SrPdO3 (P63mc) by DFT-PBEsol → bulk modulus K 70 GPa
TiSn3S6Se2 (R-3m) by DFT-PBEsol → bulk modulus K 40 GPa
ScNi4Pb (Cmmm) by DFT-HSE06 → bulk modulus K 141 GPa
CsKMg2As2 (P4mm) by PET-OMat-S+D3(BJ) (machine-learned potential) → bulk modulus K 24 GPa
VTi3Si2Ge2 (Pm) by SevenNet-0 (machine-learned potential) → bulk modulus K 129 GPa
Ru2NiCu (R-3m) by PET-OMat-S (machine-learned potential) → bulk modulus K 219 GPa
LiSnP (R-3m) by SevenNet-0 (machine-learned potential) → bulk modulus K 42 GPa
CsCl-type YCu by DFT-r2SCAN → bulk modulus K 75 GPa [experiment: bulk modulus 70.1 GPa (single crystal, from measured single-crystal elastic constants)]
NdTaSbO (P4/nmm) by SevenNet-l3i5 (machine-learned potential) → bulk modulus K 96 GPa
Pt8Pd (I4/mmm) by PET-OMat-S (machine-learned potential) → bulk modulus K 239 GPa
ZrMoS4 (Cm) by rVV10 → bulk modulus K 50 GPa
Sr4Ir4AlSnSi2 (I4mm) by DFT-HSE06 → bulk modulus K 38 GPa
Rb2KPdCl5F (Cm) by DFT-PBEsol → bulk modulus K 21 GPa
La2AuZnSi2 (P-6m2) by SevenNet-0 (machine-learned potential) → bulk modulus K 75 GPa
ScPdAs (F-43m) by DFT (LDA) → bulk modulus K 130 GPa
CaMgAgAlS4 (I-4) by DFT-PBEsol → bulk modulus K 58 GPa